Computed values

| compound | symmetry | case | functional | remark | result | experiment |
|---|---|---|---|---|---|---|
| CsRbCa2Bi2 | P4mm, #99 | neutral vacancy on the Ca sublattice (VCa), 24 atoms/cell | DFT-LDA | doubtful: the moment doesn't fit the electron count, so bands are partly filled on this k-mesh | net spin magnetization integrated over the cell 1.514 μB; largest local magnetic moment (spin contribution) 0.358 μB | - |
| KTlCl2 | Fm-3m, #225 | - | HSE06 hybrid DFT | - | heat of formation -1.50 eV/atom | - |
| ScHfZr6 | P-6m2, #187 | W dopant on a Zr site (WZr) (site 1 of 2), on 1 of 18 sublattice sites | r2SCAN meta-GGA | - | density of states N(E) averaged over approximately EF ± 0.4 eV 0.915 states/eV per atom | - |
| Ti3Fe4Ga | P4/mmm | neutral Fe vacancy (8-fold site), 32-atom cell | DFT (PBEsol) | - | average outward breathing displacement of the defect's nearest neighbours -0.019 angstrom; displacement d_max of the most displaced host atom 0.046 angstrom | - |
| PdPt2NiGe2 | P3m1, #156 | - | MACE-MPA-0 (machine-learned potential) | - | elastic stiffness constant C44 45.45 GPa; νH 0.380; polycrystalline longitudinal sound velocity 3.902 km s⁻¹; polycrystalline transverse sound velocity 1.715 km s⁻¹; θD^el 232.4 K | - |
| CuInSeS | Cc, #9 | - | r2SCAN meta-GGA | - | B0 67 GPa | - |
| Sc3CoAl3Sn2 | P-62m, #189 | (10-10) surface, 18.0 Å thin film | r2SCAN meta-GGA | - | surface energy γ 1.08 J/m² | - |
| Na2NiVF7 | Imma, #74 | - | B1WC | not the ground state | calculated E_LUMO − E_HOMO 2.631 eV; largest local magnetic moment (spin contribution) 1.874 μB | - |
| Cs2HgBr | Cmcm, #63 | - | DFT (PBEsol) | - | V/N 48.5 Å³/atom | - |
| Ti5Se4 | I4/m, #87 | Ta dopant on a Ti site (TaTi) (12-fold site), on 1 of 15 sublattice sites | SevenNet-0 (machine-learned potential) | - | substitution energy E_sub 0.69 eV | - |
| Pt2NiAl3 | R3m, #160 | Ga dopant on an Al site (GaAl) (site 2 of 3), 16.7% Ga doping | r²SCAN+rVV10 | - | density of states N(E) averaged over approximately EF ± 0.4 eV 0.461 states/eV per atom | - |
| TaWCr2 | Fm-3m, #225 | neutral vacancy on the Cr sublattice (VCr), 32-atom cell, μi = μi(pure element) | PET-OMat-S (machine-learned potential) | - | formation energy E_f 2.52 eV | - |
| tricopper silicide (Cu3Si) | P6_3/mmc, #194 | (0001) surface, 6.1 Å thin film | DFT (PBEsol) | doubtful | work function 4.94 eV | - |
| AgIn3Sb2Te2 | P-4m2, #115 | Al dopant on an In site (AlIn) (next to 2 Sb and 2 Te), on 1 of 12 sublattice sites | r²SCAN+SOC | - | substitution energy E_sub -0.05 eV | - |
| FeCo4Ni2Pd | Pm, #6 | - | PET-OMat-S (machine-learned potential) | - | energy of mixing ΔE_mix (reference states: FeCo4Pd3 and FeCo4Ni3, both in space group Pm) 10.59 meV/atom | - |
| Mg3Sc3CuGe2 | P31m, #157 | Pb dopant on a Ge site (PbGe), on 1 of 6 sublattice sites | DFT (PBEsol) | - | substitution energy E_sub 1.11 eV | - |
| YScCu2Ga2 | P-3m1, #164 | (11-20) surface, 8.5 Å thin film | HSE06 hybrid DFT | - | density of states N(E) averaged over approximately EF ± 0.2 eV 0.394 states/eV per atom | - |
| Sr2Cu3AuSn4 | P1, #1 | - | WC | - | calculated electronic band gap 0.00 eV | - |
| ZnO2 | Pa-3 | Re substituting for Zn, 1 in 8 | r2SCAN meta-GGA | - | net spin magnetization integrated over the cell 6.999 μB; largest local magnetic moment (spin contribution) 0.690 μB | - |
| HgZnSe2 | I-42d | (110) surface, 4.2 Å film | N12-SX | - | calculated min. direct gap 2.530 eV | - |
| NiAgIn2 | Imm2, #44 | - | PET-OMat-S (machine-learned potential) | without LO-TO splitting | highest-frequency Γ mode without LO–TO splitting 215 cm-1 | - |
| Bi2InSbTe6 | Imm2, #44 | (010) surface, 6.3 Å thin film | DFT (PBEsol) | - | work function 4.22 eV | - |
| KPb2C2O6F | P6_3/mmc, #194 | isolated sheet, 1-layer slab | rVV10 | - | calculated min. direct gap 2.931 eV | bulk KPb2C2O6F (P63/mmc): band gap = 3.9 eV (UV-vis absorption edge) |
| SrZrPdTe3 | P2_1/m, #11 | (010) surface, 8.2 Å thin film | r2SCAN meta-GGA | - | surface energy γ 0.58 J/m² | - |
| CdSbI | P2_1/m, #11 | - | HSE06+D3(BJ) | - | calculated min. direct gap 0.674 eV | - |
| CaPb2SnTe4 | P2/m, #10 | - | r2SCAN meta-GGA | - | V/N 33.9 Å³/atom | - |
| Ba2Au6AgZn | C2/m, #12 | - | DFT-LDA | - | V/N 23.9 Å³/atom | - |
| SrAuP | P-6m2, #187 | - | vdW-DF2 | - | density of states N(E) averaged over approximately EF ± 0.2 eV 0.237 states/eV per atom; mean Fermi velocity ⟨vF⟩ 3.903 10⁵ m/s | - |
| LiBaBO3 | P2_1/c, #14 | Na dopant on a Li site (NaLi), on 1 of 4 sublattice sites | PBE0-1/3 | - | calculated widest gap in the density of states around EF 7.607 eV; calculated E_LUMO − E_HOMO 7.607 eV | - |
| perovskite LaZrNO2 | - | neutral O self-interstitial (O_i), 40-atom cell, μi = μi(pure element) | r²SCAN+D3(BJ) | - | formation energy E_f -1.19 eV | - |
| Nb2VC2 | C2/m, #12 | (001) surface, 16.5 Å thin film | r2SCAN meta-GGA | - | surface energy γ 2.74 J/m² | - |
| Au2Cu3Al2 | C2/m, #12 | - | DFT (PBEsol) | without LO-TO splitting | highest-frequency Γ mode without LO–TO splitting 334 cm-1 | - |